First-principles data

1. BaRh2B2 in I4/mmm: r2SCAN volume 17 Å³/atom; vs experiment: volume = 17.24 Å³/atom (diffraction)